DFT results

PBE gives monoclinic CuF2 in P21/c a formation energy per atom of -1.48 eV per atom. When it is measured, the formation enthalpy is -542.7 kJ/mol (298 K). PBE predicts that Ga₂AlP₃ in Imm2 has a calculated VBM–CBM gap of 1.68 eV. PBE0@PBE predicts that In3Ga3Se5Te in Cm has a calculated lowest direct bandgap of 1.833 eV. r²SCAN predicts that a film, in (111) orientation, of Co (slab thickness of about 8 Å) has a workfunction of 5.15 eV. MACE-MPA-0 (machine-learned potential) gives substitutional vanadium on the Ti site in ordered Hf₀.₅Ti₀.₅Si in Pmc2₁ (1 out of 8) a substitutional energy of 0.88 eV. LDA gives CaFe₂PAs (100) in I4mm (3.9 Å slab) (remark: doubtful: it includes the strain energy of another functional's geometry) a specific surface energy of 1.82 J/m2. r²SCAN predicts that a neutral V vacancy in Ta2VB6 in R-3m (36-atom cell) has a density of states within about 0.4 eV of the Fermi energy of 0.317 states/eV per atom. PBEsol predicts that a film, in (100) orientation, of BaMgGe (around 12 angstroms thick, outermost magnesium swapped out for indium) has a density of states within about 0.2 eV of the Fermi energy of 0.371 states/eV per atom. PET-OMAD-S+D3(BJ) (machine-learned potential) predicts that hexagonal GeO₂ (0001) (9.5 Å slab) has a specific surface energy of 1.03 J/m2. PBEsol gives a neutral Au-on-Zn antisite in AuLiZn₂ in Fm3̄m (32-atom supercell, elemental reference states) a defect formation enthalpy ΔH_f of 0.13 eV. PET-MAD-S 1.6 (machine-learned potential) predicts that InGaAl2P4 in Cm has an average volume per atom of 21.7 Å3/atom. PBE gives ordered W₀.₅Mo₀.₅Si₂ in P2₁/m (remark: doubtful: it includes the strain energy of another functional's geometry) a formation energy per atom of -0.40 eV per atom. PBE+D2 predicts that rock-salt CrN in Fm-3m (remark: not the ground state) has a net magnetization of 1.18 μB per atom. PBEsol gives substitutional Sc on the Zr site (site 6 of 6) in Zr₆Co₄GeSi₅ in Cm (with 16.7% scandium) a cell parameter a of 9.857 Å, a b-axis lattice constant of 3.846 Å, a c-axis length of 12.93 Å, a ⟨d_NN⟩ (dopant site, 15-fold coordination) of 3.050 Å and a ΔV/V (per-atom volumes) of 0.033 %. PBEsol gives Mg₂Cu₃Si in P6₃/mmc a density of states within about 0.4 eV of the Fermi energy of 0.230 states/eV per atom. PBE+D3 gives a sheet of Hg2GeO4 in Fddd (1 layer) a hole eff. mass (directional harmonic avg.) of 6.127 m_0. r²SCAN gives substitutional Se on the S site (next to 1 Pt and 2 Sn) in a sheet of SnPt₂S₆ (1 out of 18) (remark: doubtful) an electron affinity χ of 4.71 eV. rev-vdW-DF2 predicts that a free-standing 2D crystal of ordered PtS₀.₅Se₁.₅ in P2/m (1L) has an energy of cleavage of 0.41 J/m2. PET-MAD-S 1.6 (machine-learned potential) gives a neutral B-on-P antisite (site 1 of 2) in AlB₂As₂P in P3m1 (48-atom supercell, elemental reference states) a defect formation enthalpy ΔH_f of 3.35 eV. r²SCANh predicts that Sc2InGaAl4O12 in P1 has a calculated VBM–CBM gap of 5.24 eV. r²SCAN+D3(BJ)-ATM predicts that the (111) surface of Cs2SnI6 in Fm-3m (20.0 Å film) has a valence band maximum below the vacuum level of 5.84 eV. As measured, Cs2SnI6 (Fm-3m) has an ionisation energy of 5.92 eV (approximate value, X-ray photoelectron spectroscopy). PBE0 predicts that Mg₆SeSTe₄ in C2/m has a calculated largest energy gap near the Fermi level of 1.748 eV and a calculated HOMO-LUMO gap of 1.748 eV. SevenNet-l3i5 (machine-learned potential) gives CoNiGeSi in Pmc2₁ (remark: doubtful: it relaxed to a cell whose proportions differ from the given one's by over 8%) a B_0 of 152 GPa. r²SCAN+D3(BJ) gives Sb substituting for S (next to 3 Mo) in TiMoS2Te2 in P3m1 (1 in 8) a substitutional energy of 1.87 eV. mBJ predicts that BaCaHf₂O₆ in I4̄2m (remark: doubtful) has a hole eff. mass (directional harmonic avg.) of 1.753 m_0. rev-vdW-DF2 predicts that SnPtSe₄ in P2₁/m has a formation energy per atom of -0.37 eV per atom. MACE-MPA-0 (machine-learned potential) predicts that In₂O₃ in Pbcn has an average volume per atom of 12.8 Å3/atom. As measured, In2O3 (R-3c) has a volume of 12.61 Å³/atom (diffraction). PBEsol predicts that Si₄Ge₂CSn in Pm has a density ρ of 4.175 g/cc, an average nearest-neighbor distance of 2.183 Å, a cell parameter a of 6.179 Å, a b-axis lattice constant of 3.741 Å, a c-axis length of 6.682 Å and a conventional unit cell angle β of 90.01 deg. MACE-MPA-0 (machine-learned potential) predicts that substitutional Au on the Pt site in PtNiAl₂ in I4/mmm (1 out of 8) has a substitutional energy of 1.53 eV. PBEsol predicts that AlGa3As2P2 in Cmm2 has an average distance from As to its 4 nearest neighbors of 2.435 Å. PET-OMat-S (machine-learned potential) gives a neutral Ge vacancy (next to 1 Ge and 2 P) in NaGe3P3 in Pmc21 (28-atom cell, from the pure elements) (remark: doubtful: the cell, or its vacuum, may be too small for this result) a defect formation enthalpy ΔH_f of 0.93 eV. GLLB-SC gives InGaSeTe in P3m1 a calculated VBM–CBM gap of 0.47 eV.